Simulation summary

ZnTe (zinc telluride) [F-43m], (110) surface plane, 4.3-Å-thick slab / HSE06@PBE / ionization energy 5.91 eV [measured: ionisation energy = 5.75 eV ((110) face)]
Hf3TaSe8 [P-3m1], neutral Ta interstitial, 36-atom cell / rVV10 / N(E) within ~0.4 eV of E_F 0.405 states/eV per atom
YTlSeTe [R3m], zirconium substituting for yttrium (ZrY), sublattice concentration 1/7 / PBEsol (remark: doubtful) / cell spin magnetic moment 0.338 μ_B / highest spin magnetic moment among all atomic sites 0.099 μ_B
V2AlN(11-20) [R-3m], 5.7-Å-thick slab / r2SCAN / work function 3.81 eV